Simulation summary

DFT-r2SCAN gives Ge5As4 in C2/m a formation energy from the elements of -0.04 eV atom⁻¹.
DFT-r2SCAN predicts that AcZr2N3 in P-3m1 has a formation energy from the elements of -1.68 eV atom⁻¹.
DFT-r2SCAN predicts that an YCu3S3(010) slab in Pnma has a surface energy of 0.55 J/m2.
DFT-r2SCAN gives an Y6Hf12Ga4N9(100) slab in P-1 a work function Φ of 4.00 eV.
DFT-r2SCAN gives Pd4Te in P-42_1c (remark: with spin-orbit coupling) a formation energy ΔE_cp relative to the most competing phases of 41 meV per atom.
r2SCAN+rVV10 gives NiAl2Te4 in R-3m a calculated lowest direct bandgap of 0.78 eV.
r2SCAN+U+rVV10 gives Pb2Mn5O12 in P-1 a net magnetic moment μ of 0.79 μB per atom.
DFT-r2SCAN gives Ca2AuC6 in P-3m1 a formation energy from the elements of -0.25 eV atom⁻¹.
r2SCAN+U gives Fe2(SeO3)2(SeO4) in C2/c a largest atom-resolved magnetic moment of 3.94 Bohr magnetons, a net magnetization of 0.00 T and an energy advantage of parallel spin alignment over the best alternative arrangement of -30 meV per magnetic atom.
HSE06 (on a learned potential's structures, which DFT didn't relax again where its forces were small, with any size correction from that potential's own relaxations, and in HSE06's lattice) predicts that TiO2 in Pbcn (ion: O, by: vacancy, directions: 1) has a HSE06 hybrid-functional diffusion barrier of oxygen vacancies along the easiest route of 1.30 eV.
r2SCAN+rVV10 gives K17Mg9CdOF35 in I4mm a formation energy from the elements of -3.35 eV atom⁻¹.
DFT-r2SCAN predicts that Hf3Au4Sn4 in Pmn21 (remark: with spin-orbit coupling) has a formation energy ΔE_cp relative to the most competing phases of 107 meV per atom.
DFT-r2SCAN predicts that chalcopyrite MgSnAs2 in I-42d has a theoretical density of 4.40 g cm⁻³, a formation energy ΔE_cp relative to the most competing phases of -40 meV per atom and a cohesive energy (E_coh) of 3.09 eV atom⁻¹.
DFT-r2SCAN predicts that a Hf3O(110) slab in Cmmm has a surface energy of 2.12 J/m2.
DFT-PBEsol gives Fe7Ni8Ge8 in F-43m (compare: mixture) a V_PBEsol of 14.13 Å³/atom, an energy of formation ΔE_f (GGA-PBEsol) of -0.013 eV atom⁻¹ and a maximum atomic moment m_max at the PBEsol level of 2.80 Bohr magnetons.
DFT-HSE06 gives famatinite (Cu3SbS4) a formation energy from the elements of -0.33 eV atom⁻¹. As measured, it has a formation enthalpy of -248 kJ/mol, or -0.321 eV/atom (powder, 298 K, EMF).
the study of a defect (r2SCAN, against HSE06's band edges, with one trapped carrier's self-interaction removed) predicts that P_S in Ag3Al5S9 in P1 has a defect formation enthalpy at mid-gap E_F under the growth conditions most favourable to the defect of -0.39 eV.
r2SCAN+U predicts that SnWO4 in Pnna has a formation energy from the elements of -1.97 eV atom⁻¹. When SnWO4 (phase not stated) is measured, the formation enthalpy is -1163 kJ/mol (298 K).
DFT-r2SCAN gives ScCrO4Cl in C2/m a formation energy from the elements of -2.38 eV atom⁻¹.
DFT-r2SCAN gives CsPd4As2 in Cmmm a shear modulus G of 23 GPa and an elastic modulus of 60 GPa.
r2SCAN+U gives MgNiIr5CdB2 in Cmmm a volume of 13.1 Å³/atom.
DFT-r2SCAN gives Ba2ZrWO6 in Fm-3m a net magnetic moment μ of 0.00 μB per atom.
the study of doping limits (r2SCAN+rVV10, against HSE06's band edges) gives LuAlSeS2 in R3m a p-type pinning energy relative to the VBM of 0.68 eV, an n-type doping limit (E_CBM − E_F) of 0.21 eV and a max(n-type doping limit below CBM, p-type doping limit above VBM) of 0.68 eV.
r2SCAN+rVV10 predicts that an Ag4PbMg13In2Te20(310) slab in I-4 (remark: may be polar) has a surface energy of 0.45 J/m2.
DFT-r2SCAN gives Hf2CuAu2 in I4/mmm a calculated energy band gap of 0.00 eV.
r2SCAN+rVV10 gives BaGe2Se5 in Fd-3m a net magnetic moment μ of 0.00 μB per atom.
DFT-r2SCAN gives RbAgCuVS4 in Ama2 a theoretical density of 3.64 g cm⁻³, a formation energy ΔE_cp relative to the most competing phases of -1 meV per atom and a cohesive energy (E_coh) of 3.90 eV atom⁻¹.
DFT-r2SCAN gives orthorhombic BVO a compression modulus of 89 GPa. In experiments on BiVO4 (C2/c), the bulk modulus is 150 GPa.
r2SCAN+rVV10 gives Bi2O(SeO3)(SeO4) in C2/c a percentage of the positive CTE contribution offset by negative-Grüneisen modes at 300 K (r2SCAN) of 0.00 %.
DFT-r2SCAN predicts that Pd4S in C2/m has a theoretical density of 9.57 g cm⁻³, a cohesive energy (E_coh) of 4.03 eV atom⁻¹ and an electronic density of states at the Fermi level N(E_F) of 0.597 per eV per atom. In experiments on Pd4S (P-421c), the density is 10.27 g/cm³ (single crystal, 298 K).
r2SCAN+rVV10 predicts that Rb2CuMgAlTe4 in C222 has a volume of 31.9 Å³/atom.
DFT-r2SCAN predicts that NpZrC2 in R-3m has a formation energy from the elements of -0.61 eV atom⁻¹.